First-principles data

| Compound | Symmetry | Case | experiment | Functional | Remark | Highest-frequency Γ mode without LO–TO splitting [cm-1] |
|---|---|---|---|---|---|---|
| anti-ReO3 copper nitride | - | ε_[111] = -1.5%, uniaxial | Cu3N (cubic anti-ReO3, Pm-3m): highest zone-centre phonon 629.1 cm⁻¹ (film, FTIR reflectivity and transmissivity) | DFT-PBEsol | without LO-TO splitting | 683 |
| C38-type manganese aluminum germanide | - | - | - | SevenNet-0 (machine-learned potential) | without LO-TO splitting | 298 |
| InGa3As4 | Pmm2 | (010)-plane biaxial strain: -1% | - | HISS | without LO-TO splitting | 282 |
| ScLiZnAl | F-43m | - | - | PET-OMAD-S (machine-learned potential) | without LO-TO splitting | 399 |
| HfNi2Si2 | I4/mmm | at 10 GPa | - | WC | without LO-TO splitting | 574 |
| Ca4Bi2O | I4/mmm | - | - | vdW-DF-cx | without LO-TO splitting | 332 |
| In4BiSb3 | P-43m | ε_[001] = +0.8%, uniaxial | - | DFT-r2SCAN | without LO-TO splitting | 168 |
| Ba2Sr2Ti2Te7Se | P1 | at a pressure of 2 GPa | - | DFT-PBEsol | without LO-TO splitting | 345 |
| PtSiS | Pca2_1 | at a pressure of 5 GPa | - | DFT-r2SCAN | without LO-TO splitting | 468 |
| fluorite-type AuIn2 | - | - | - | DFT-PBEsol | without LO-TO splitting | 121 |
| Nb2GaAl3 | R-3m | - | - | DFT-PBEsol | without LO-TO splitting | 541 |
| Pt7Ni2 | P-31m | at a pressure of 7.5 GPa | - | DFT-r2SCAN | without LO-TO splitting | 217 |
| SiGe | R-3m | - | Si0.5Ge0.5 (diamond-type random alloy, Fd-3m): highest zone-centre phonon 490 cm⁻¹ (film, 300 K, Raman scattering) | DFT-r2SCAN | without LO-TO splitting | 489 |
| R-niobium pentoxide | C2/m | ε_[010] = +2%, uniaxial | unstrained Nb2O5 (N, C2/m): highest zone-centre phonon 995 cm⁻¹ (298 K) | DFT-PBEsol | without LO-TO splitting | 807 |
| NiAuPb2 | P-3m1 | - | - | PET-MAD-S 1.6 (machine-learned potential) | without LO-TO splitting | 193 |
| Au4Ag | I4/mmm | - | - | PET-OMat-S (machine-learned potential) | without LO-TO splitting | 143 |
| Mg2HgZn2Se5 | R3m | - | - | PET-OMat-S (machine-learned potential) | without LO-TO splitting | 312 |
| NaIn3P2Se2 | P-4m2 | - | - | DFT-PBEsol | without LO-TO splitting | 322 |
| In4NAs3 | Amm2 | - | - | PET-OMAD-S (machine-learned potential) | without LO-TO splitting | 433 |
| ScBiS3 | R3c | ε_[1-100] = +1.6%, uniaxial | - | DFT-HSE06 | without LO-TO splitting | 342 |
| TiRh2Ni | P4/mmm | - | - | SevenNet-l3i5 (machine-learned potential) | without LO-TO splitting | 247 |
| Zr8AgAuIn2 | C2/m | +2% biaxial strain in the (001) plane | - | DFT-PBEsol | without LO-TO splitting | 210 |
| Mg2YIr2 | I4/mmm | - | - | DFT-HSE06 | without LO-TO splitting | 350 |
| KAlSiO4 | I-4 | - | - | r2SCAN+D3(BJ)-ATM | without LO-TO splitting | 1031 |
| Au2CdI4 | I-42m | - | - | DFT-PBEsol | without LO-TO splitting | 144 |
| BaSnHgO2Cl2 | Cm | - | - | MACE-MPA-0 (machine-learned potential) | without LO-TO splitting | 522 |
| LaYSeP | R3m | - | - | DFT-PBEsol | without LO-TO splitting | 289 |
| ScAsO3 | R3m | at the lattice parameters of YAsO3 | - | DFT-r2SCAN | without LO-TO splitting | 660 |
| MgBeZn2Te4 | R3m | - | - | DFT-PBEsol | without LO-TO splitting | 468 |
| Tl2CdZnF6 | P4/mmm | at a pressure of 2 GPa | - | DFT-PBEsol | without LO-TO splitting | 511 |
| LiCuSc2S4 | I-42m | at the lattice parameters of LiCuSc2Se4 | - | DFT (LDA) | without LO-TO splitting | 310 |
| BaSrCa2Sb2O | I4mm | -3.6% biaxial strain in the (001) plane | - | PBEsol0 | without LO-TO splitting | 343 |